First-principles data

## TiAsCl in P3m1, sheet, 3 ML
LDA (VWN) results
calculated band gap Eg: 0.37 eV

## Ru2B3 in P63/mmc
r2SCAN+D3(BJ)-ATM results
calculated band gap Eg: 0.00 eV

## SiO2, (110) film, ~11 Å thick
DFT-r2SCAN results
calculated band gap Eg: 4.31 eV

## As2Se3 in C2/m, sheet, 2 ML
DFT-HSE06 results
remark: doubtful: the k-points may have missed a band edge, or a crossing of bands
calculated band gap Eg: 1.29 eV
experiment: bulk As2Se3 (amorphous): optical gap 1.76 eV (298 K, Tauc gap)

## Ba2PCl (11-20) in R-3m, 9.2 Å thick film
HSE06@PBE results
calculated band gap Eg: 1.83 eV

## Bi2Sb2SeTe5 in Cm, sheet, 1 layer
DFT-HSE06 results
calculated band gap Eg: 1.10 eV

## Rb3TaO8 (rubidium tantalum oxide) in I-42m
PBE0@PBE results
calculated band gap Eg: 6.58 eV

## CuAs2 in Pnnm
DFT-PBE results
calculated band gap Eg: 0.00 eV

## HfSi3O8 in Immm
DFT (LDA) results
calculated band gap Eg: 3.41 eV

## ordered Ga0.5Al0.5N (11-20) in P3m1, 7.9 Å thick film
HSE06@PBE results
calculated band gap Eg: 3.29 eV

## SnZrGe2O8 in P-1
GW (G0W0 from PBE) results
calculated band gap Eg: 4.15 eV

## tetragonal HgCu2I4 (101), 11.1 Å thick film
DFT-PBEsol results
calculated band gap Eg: 1.29 eV
experiment: HgCu2I4 (I-42m): band gap 1.96 eV (film, optical measurement)

## CsCl-type CsI
DFT-HSE06 results
calculated band gap Eg: 5.03 eV
experiment: band gap 6.2 eV

## EuMnCoAs2 in I-4m2
DFT-r2SCAN results
calculated band gap Eg: 0.00 eV

## GaTa2C MAX phase (11-20), 7.7 Å thick film
DFT-PBEsol results
calculated band gap Eg: 0.00 eV

## BaCo2As2 (barium cobalt arsenide) in I4/mmm, (101) facet, 7.4 Å thick film
DFT-PBEsol results
calculated band gap Eg: 0.00 eV
experiment: bulk BaCo2As2 (I4/mmm): band gap 0 eV (metallic, no gap)

## Ga2O3 (gallium oxide), (100) film, ~12 Å thick
DFT (LDA) results
calculated band gap Eg: 2.07 eV

## Ta2O5 (tantalum oxide) in Cmmm, (010) facet, 19.4 Å thick film
PBE0@PBE results
calculated band gap Eg: 3.48 eV
experiment: bulk Ta2O5 (phase not stated): band gap 3.9 eV

## SnGe4STe4 in Cm, (010) surface, 8.4 Å film
HSE06@PBE results
calculated band gap Eg: 1.24 eV

## CdHgZnTe3 (cadmium mercury zinc telluride) in P3m1, (11-20) facet, 6.7 Å thick film
HSEsol results
calculated band gap Eg: 2.00 eV

## Ge2BiSbTe4Se in Cm
DFT (LDA) results
calculated band gap Eg: 0.00 eV

## B1 ZnO (110), 12.1 Å thick film
DFT-r2SCAN results
calculated band gap Eg: 0.52 eV
experiment: bulk ZnO (phase not stated): band gap 3.2 eV (probably optical gap)

## RbKCd2Cl6 (rubidium potassium cadmium chloride) in P4/mmm
DFT-r2SCAN results
calculated band gap Eg: 2.30 eV

## hcp Zn (0001), 16.2 Å thick film
DFT-PBE results
calculated band gap Eg: 0.00 eV
experiment: bulk Zn (P63/mmc): band gap 0 eV (a metal, no gap)

## Ta2GeTe in Imm2, (010) surface, 7.2 Å film
DFT-PBE results
calculated band gap Eg: 0.00 eV

## InGaZnO4 in R3m, (11-20) surface, 8.2 Å film
PBE0+D3(BJ)-ATM results
calculated band gap Eg: 3.85 eV
experiment: bulk InGaZnO4 (R-3m): band gap 3.5 eV (single crystal)

## ordered W0.5Mo0.5Se2 in C2/m
DFT (LDA) results
calculated band gap Eg: 0.79 eV
experiment: W0.5Mo0.5Se2 (monolayer, P63/mmc): optical gap 1.57 eV (monolayer, 300 K, photoluminescence)

## TiGe2O6 (001) in C2, 17.6 Å thick film
DFT-HSE06 results
calculated band gap Eg: 5.69 eV

## ZrNF in F-43m, (110) surface, 5.5 Å film
DFT-HSE06 results
calculated band gap Eg: 3.69 eV

## InGaAl2O6 (indium gallium aluminum oxide) in R3
PBE+D2 results
calculated band gap Eg: 3.16 eV

## Sc2Se3 (scandium selenide) in Pnma
DFT-HSE06 results
calculated band gap Eg: 0.97 eV
experiment: Sc2Se3 (Fddd): band gap 2.13 eV

## lonsdaleite (C) in P63/mmc, (0001) facet, hydrogen-terminated film, 12.5 Å thick
PBE+D3(BJ) results
calculated band gap Eg: 2.35 eV
experiment: bulk C (phase not stated): band gap 5.5 eV (293 K, insulating carbon)